r2SCAN predicts that Al2P in P-3m1, #164 has a volume of 16.8 Å³ per atom.

r2SCAN predicts that GaAl2BN4 in Pm, #6 has a volume of 9.4 Å³ per atom.

PBEsol predicts that Sn9Si in R3m (+2% biaxial strain in the (0001) plane) has a volume of 34.2 Å³ per atom.

PET-OMat-S (machine-learned potential) gives Cu3PtGa4 in P4/mmm a volume of 14.3 Å³ per atom.

MS-PBEl predicts that LaCu in P63/mmc, #194 has a volume of 25.1 Å³ per atom.

HISS gives ordered Mg4.5Cd0.5In in P-3m1, #164 a volume of 22.4 Å³ per atom.

PBEsol gives Cd2HgSe2Te in P3m1, #156 a volume of 30.4 Å³ per atom.

MACE-MPA-0 (machine-learned potential) gives ZrCoZn in Cmcm, #63 (under uniaxial strain of +0.8% in the [001] direction) a volume of 15.5 Å³ per atom.

r2SCAN+SOC predicts that Ru5Ir in P-62m, #189 has a volume of 13.6 Å³ per atom.

PBEsol gives ordered Mg0.75Hg0.25O in C2/m, #12 a volume of 10.7 Å³ per atom.

HISS gives LaLuScCu3 in I4/mmm, #139 a volume of 20.6 Å³ per atom.

PET-MAD-S 1.6 (machine-learned potential) predicts that Mg4Cu2SnGe in P-6m2, #187 has a volume of 18.6 Å³ per atom.

PBEsol gives InAl3P3As in Pmm2, #25 (P = 3 GPa) a volume of 21.4 Å³ per atom.

r2SCAN predicts that Rb2HfCl2I4 in C2/m, #12 has a volume of 38.6 Å³ per atom.

HSE06 gives AgAlSeS in I212121, #24 a volume of 23.0 Å³ per atom.

HSE06 predicts that Ba3LaO4 in C2/m, #12 has a volume of 19.8 Å³ per atom.

WC gives Sn3SbO4F3 in R3 a volume of 17.2 Å³ per atom.

GFN1-xTB (tight binding) predicts that AlB3N4 in Pm, #6 (under uniaxial strain of -0.5% in the [001] direction) has a volume of 8.0 Å³ per atom.

PET-OMat-S (machine-learned potential) predicts that La2NiAg in R3m, #160 has a volume of 28.0 Å³ per atom.

MACE-MPA-0 (machine-learned potential) predicts that Ti2Pt2GeSi in R3m, #160 (-1% biaxial strain parallel to (0001)) has a volume of 17.4 Å³ per atom.

As measured, MoSi2 (I4/mmm) has a volume of 13.42 Å³/atom (diffraction). r2SCAN+SOC predicts that hexagonal MoSi2 has a volume of 13.3 Å³ per atom.

PBEsol+D3 predicts that KGeP in P63mc, #186 has a volume of 24.1 Å³ per atom.

MACE-MPA-0+D3(BJ) (machine-learned potential) predicts that Mg2CdZnO4 in P4mm, #99 (-3% biaxial strain parallel to (001)) has a volume of 10.8 Å³ per atom.

PBEsol predicts that Ta4CuAg3Al4 in P2/m, #10 has a volume of 15.6 Å³ per atom.